Calculations on Zn2SeTe (space group P1) with PBEsol yield an E − E(P3m1 ordering) of -5.030 meV/atom.
Calculations on an atomically thin sheet of ordered Zn0.5Cd0.5Cl2 with HSE06 yield an ionisation energy of 8.75 eV.
With r2SCAN, we obtain for HgPb2Sn (space group Cm) (at 4.5 GPa) an electronic density of states at the Fermi level N(EF) of 0.457 states/eV per atom and an average Fermi velocity of 11.07 10⁵ m/s.
With PBEsol, we obtain for Mg2GeSiN4 (space group Pc) a mean Mg-site bond distance (CN = 4) of 2.089 Å.
With PW91, we obtain for Mn2FeCo (space group P4mm) (-0.75% biaxial strain in the (110) plane) a magnetic moment of 1.70 μB/atom.
Calculations on Sr2RuSnO6 (space group I4/m) with LAK yield a magnetic moment of 0.20 μB/atom.
Calculations on TiO2-II (space group Pbcn) (-2% biaxial strain in the (100) plane) with GFN1-xTB (tight binding) (remark: doubtful: the result may have an error that comes from the set-up or the analysis) yield a conduction-band effective mass of 2.59 m_e. In experiments on unstrained TiO2 (anatase, I41/amd), the electron mass is 1 m_e (smallest effective mass, slightly oxygen-deficient).
With PBE+D3(BJ), we obtain for Nb2WVS8 (space group P3m1) a density of electronic states g(E) within roughly 0.4 eV on either side of the Fermi level of 0.472 states/eV per atom, a spin polarization near the Fermi level of -10.49 % and a maximum site-projected spin moment of 0.810 μB.
With r2SCAN+D3(BJ), we obtain for ordered Sb2S1.5Se1.5 (space group P2_1/m) an average volume per atom of 26.1 Å3/atom.
With RPBE, we obtain for perovskite RbMnF3 (on the lattice of RbVF3) a maximum site-projected spin moment of 4.487 μB.
Calculations on LiPb (space group Fd-3m) (on the lattice of LiIn) with PBEsol yield a calculated bandgap energy of 0.00 eV.
With PBE+U, we obtain for MnAs2F12 (space group I-42d) a magnetic moment of 0.33 μB/atom.
Calculations on CuInSe2 (space group P3m1) (+2% biaxial strain in the (0001) plane, other dimensions held) with PET-MAD-S 1.6 (machine-learned potential) (remark: without LO-TO splitting) yield an ω_max(Γ) of 227 cm-1. Experimentally, unstrained CuInSe2 (I-42d) has a highest zone-centre phonon of 212 cm⁻¹ (unpolarised far-infrared reflectivity).
Calculations on AlIn3PAs3 (space group Pm) with PBE yield a lattice constant a of 5.990 Å, a cell parameter along the b axis of 4.246 Å, a c-axis lattice parameter of 8.486 Å, a D_calc of 4.826 g cm⁻³, an average nearest-neighbor distance of 2.536 Å and a β (conventional cell) of 90.10 degrees.
Calculations on Sc2InN3 (space group P-3m1) with PBE yield an E_f of -1.15 eV per atom.
Calculations on ordered Ge0.25Si0.75 (space group P-3m1) with revPBE yield a calculated bandgap energy of 0.49 eV.
With PBE, we obtain for ordered Zr0.5Ti0.5Si2 (space group Amm2) (-0.5% biaxial strain in the (001) plane) an average volume per atom of 15.5 Å3/atom.
Calculations on Ta2WCo9 (space group R3m) (+1.5% uniaxial strain along [0001]) with PBEsol yield a density of electronic states g(E) within roughly 0.4 eV on either side of the Fermi level of 0.992 states/eV per atom, a total energy per atom referenced to zero strain of 3.548 meV/atom and a σ (uniaxial, tension positive) of 6.700 GPa.
Calculations on GaAl4As5 (space group Imm2) with LDA yield an average volume per atom of 22.4 Å3/atom.
Calculations on MoSSe (space group P-3m1) with PBE+D3(BJ) yield a C33 of 48.84 GPa, a C44 of 12.55 GPa and a polycrystalline Poisson's ratio ν (Hill average) of 0.251.
With PET-OMat-S (machine-learned potential), we obtain for Ag3Ni3Sn2 (space group R3m) an average volume per atom of 16.1 Å3/atom.
With PBEsol, we obtain for a sheet of HfSe2 an average nearest-neighbor distance of 2.654 Å, a z_max − z_min of the atomic positions of 3.140 Å, a lattice constant a of 3.707 Å and a mean Hf-site bond distance (CN = 6) of 2.654 Å.
With PET-OMAD-S (machine-learned potential), we obtain for TaV2CN2 (space group Amm2) (-2.4% biaxial strain in the (001) plane, other dimensions held) a total energy per atom referenced to zero strain of 27.31 meV/atom and a direction-averaged in-plane stress σip (positive for tension) of -21.18 GPa.
Calculations on Eu3La2Ir3Al2 (space group I2_13) with PBE+U yield a maximum site-projected spin moment of 6.720 μB.